DFT results

We ran GGA-PBEsol on trigonal Ge3 Si2 Sn1 in P3m1 (remark: doubtful) and found that its DOS within ~0.2 eV of E$_F$ is 0.062 states/eV per atom.
When orthorhombic ordered W$_{0.5}$Mo$_{0.5}$ in Cmme (+3% biaxial strain in the (100) plane, other dimensions held) is calculated with GGA-PBEsol, the DOS within ~0.2 eV of E$_F$ is 0.554 states/eV per atom, the Fermi-surface average of v$_F$ is 6.985 10⁵ m/s and the mean in-plane stress σ$_∥$ (positive = tensile) is 18.36 GPa.
When rhombohedral Li2 Nb1 Os1 Se6 in R3 is calculated with SCAN, the DOS within ~0.2 eV of E$_F$ is 0.631 states/eV per atom.
When TiAl3-type NbGa$_3$ is calculated with GGA-PBEsol, the DOS within ~0.2 eV of E$_F$ is 0.158 states/eV per atom.
We ran GGA-PBEsol on tetragonal Au1 Zn2 in I4/mmm (on the lattice of AuCu2) and found that its DOS within ~0.2 eV of E$_F$ is 0.195 states/eV per atom and its Fermi-surface average of v$_F$ is 12.51 10⁵ m/s.
We ran GGA-PBEsol on tetragonal Al2 Hg2 Li1 in P4/nmm (remark: doubtful) and found that its DOS within ~0.2 eV of E$_F$ is 0.376 states/eV per atom.
When monoclinic Ge2 Sn1 in C2/m (+3% biaxial strain in the (001) plane) is calculated with GGA-PBEsol, the DOS within ~0.2 eV of E$_F$ is 0.074 states/eV per atom, the strain energy is 14.68 meV atom⁻¹ and the mean in-plane stress σ$_∥$ (positive = tensile) is 2.887 GPa.
When Na5NiSO2 in P4/mmm is calculated with GGA-PBE, the DOS within ~0.2 eV of E$_F$ is 0.612 states/eV per atom, the spin polarization near the Fermi level is -100 % and the maximum local spin moment is 0.757 Bohr magnetons.
When Hf2TiN2O in I4/mmm is calculated with GGA-PBEsol, the DOS within ~0.2 eV of E$_F$ is 0.469 states/eV per atom.
We ran WC on NiAuCu2Sn4 in P3m1 and found that its DOS within ~0.2 eV of E$_F$ is 0.347 states/eV per atom.
We ran GGA-PBEsol on cubic Be4 Ga1 Re1 in F$\bar{4}$3m (+3% uniaxial strain along [111], other dimensions held) and found that its DOS within ~0.2 eV of E$_F$ is 0.526 states/eV per atom and its axial stress under uniaxial loading (tensile positive) is 6.083 GPa.
When monoclinic Hf1 Pd1 Se4 in P2/m (+3% biaxial strain in the (100) plane) is calculated with LAK (remark: doubtful), the DOS within ~0.2 eV of E$_F$ is 0.145 states/eV per atom.
We ran GGA-PBE on hexagonal Ge1 Ti1 in P6$_3$/mmc and found that its DOS within ~0.2 eV of E$_F$ is 0.283 states/eV per atom.
We ran LDA on trigonal Ga1 Ge2 Sb1 Te5 in P3m1 (+1.2% biaxial strain in the (0001) plane) (remark: doubtful: the k-mesh, or the interpolation on it, may be too coarse) and found that its DOS within ~0.2 eV of E$_F$ is 0.266 states/eV per atom.
We ran SCAN on monoclinic Mo1 Se6 Ti2 in C2/m and found that its DOS within ~0.2 eV of E$_F$ is 0.550 states/eV per atom.
When tetragonal ordered W$_{0.875}$Mo$_{0.125}$ in P$\bar{4}$m2 (-2% uniaxial strain along [110]) is calculated with TPSS (remark: doubtful), the DOS within ~0.2 eV of E$_F$ is 0.403 states/eV per atom.
When Ti2PdAu in Pmm2 is calculated with GGA-PBE, the DOS within ~0.2 eV of E$_F$ is 1.124 states/eV per atom and the Fermi-surface average of v$_F$ is 2.664 10⁵ m/s.
We ran GGA-PBEsol on a 2D sheet of S2 Ta1 (-1.6% biaxial strain in its plane) and found that its DOS within ~0.2 eV of E$_F$ is 0.718 states/eV per atom, its strain energy is 8.346 meV atom⁻¹ and its mean in-plane 2D stress (positive = tensile) is -2.824 N/m.
We ran PBEsol+SOC on rhombohedral Cu1 In1 in R$\bar{3}$m (on the lattice of AuIn) and found that its DOS within ~0.2 eV of E$_F$ is 0.430 states/eV per atom.
We ran TPSS on Zr4CdSnC2 in P-6m2 and found that its DOS within ~0.2 eV of E$_F$ is 0.466 states/eV per atom.
When orthorhombic Ni7 Pd1 in Pmmm (+1.5% biaxial strain in the (001) plane, other dimensions held) is calculated with GGA-PBE, the DOS within ~0.2 eV of E$_F$ is 1.734 states/eV per atom, the spin polarization near the Fermi level is -80.36 %, the maximum local spin moment is 0.690 Bohr magnetons, the strain energy is 6.437 meV atom⁻¹ and the mean in-plane stress σ$_∥$ (positive = tensile) is 6.031 GPa.
We ran GGA-PBE on monoclinic Al2 Ga1 in C2/c (at 12 GPa) and found that its DOS within ~0.2 eV of E$_F$ is 0.351 states/eV per atom.
When monoclinic Ge1 Pd3 Sn1 Zn3 in Pm (+2.4% biaxial strain in the (001) plane) is calculated with GGA-PBE, the DOS within ~0.2 eV of E$_F$ is 0.308 states/eV per atom.
When NbWC in P3m1 (-0.5% uniaxial strain along [11-20]) is calculated with GGA-PBEsol, the DOS within ~0.2 eV of E$_F$ is 0.358 states/eV per atom, the Fermi-surface average of v$_F$ is 6.355 10⁵ m/s, the strain energy is 0.481 meV atom⁻¹ and the axial stress under uniaxial loading (tensile positive) is -2.152 GPa.
When hexagonal La1 Pd2 in P6/mmm (-2% biaxial strain in the (0001) plane) is calculated with PBEsol+SOC, the DOS within ~0.2 eV of E$_F$ is 0.688 states/eV per atom and the Fermi-surface average of v$_F$ is 3.823 10⁵ m/s.
We ran GGA-PBE on hexagonal Al1 C2 Ge1 Ta4 in P$\bar{6}$m2 (on the lattice of Zr4GeAlC2) and found that its DOS within ~0.2 eV of E$_F$ is 0.460 states/eV per atom.
We ran GGA-PBEsol on monoclinic Fe2 Ni1 Pt1 in P2/m (-1.5% uniaxial strain along [010]) and found that its DOS within ~0.2 eV of E$_F$ is 0.869 states/eV per atom, its spin polarization near the Fermi level is -54.16 % and its maximum local spin moment is 2.799 Bohr magnetons.
When orthorhombic Nb1 Si4 Ti1 in Amm2 (+3% uniaxial strain along [001]) is calculated with r2SCAN+rVV10, the DOS within ~0.2 eV of E$_F$ is 0.406 states/eV per atom.
When rhombohedral Ga1 Mo3 Sn1 Zr3 in R3 (at 3 GPa) is calculated with GGA-PBEsol, the DOS within ~0.2 eV of E$_F$ is 1.100 states/eV per atom.
When cubic Al2 Pt1 Ti1 in Fm$\bar{3}$m (+0.5% uniaxial strain along [110]) is calculated with GGA-PBE, the DOS within ~0.2 eV of E$_F$ is 0.677 states/eV per atom, the Fermi-surface average of v$_F$ is 2.902 10⁵ m/s, the spin polarization near the Fermi level is 64.68 %, the maximum local spin moment is 1.327 Bohr magnetons, the strain energy is 0.186 meV atom⁻¹ and the axial stress under uniaxial loading (tensile positive) is 0.749 GPa.
We ran GGA-PBEsol on cubic Fe1 La1 O3 in Pm$\bar{3}$m (at 3 GPa) and found that its DOS within ~0.2 eV of E$_F$ is 0.482 states/eV per atom, its spin polarization near the Fermi level is -65.47 %, its maximum local spin moment is 2.352 Bohr magnetons and its relative enthalpy ΔH vs. the R$\bar{3}$c polymorph is 9.98 meV atom⁻¹. Experiment gives Fe1 La1 O3 (orthorhombic perovskite, Pnma) at ambient pressure an ordered moment of 3.9 μB (for Fe).
We ran SCAN on monoclinic Nb2 Ru5 Ti3 in P2/m (+1.6% uniaxial strain along [100]) and found that its DOS within ~0.2 eV of E$_F$ is 0.648 states/eV per atom.